When orthorhombic InBi3S6 [Cmc21] is calculated with PET-MAD-S 1.6 (machine-learned potential), the atomic volume is 25.6 Å3/atom.
We ran LAK on tetragonal YCuS2 [P-4m2] and found that its atomic volume is 24.2 Å3/atom. When YCuS2 (Pnma) is measured, the volume is 21.06 Å³/atom (diffraction).
When orthorhombic MoSi3C4 [Pmm2] (Pmm2 order) is calculated with MACE-MPA-0 (machine-learned potential), the atomic volume is 11.1 Å3/atom.
We ran PBEsol on monoclinic Co2Y4Mg3 [P2/m] and found that its atomic volume is 23.0 Å3/atom.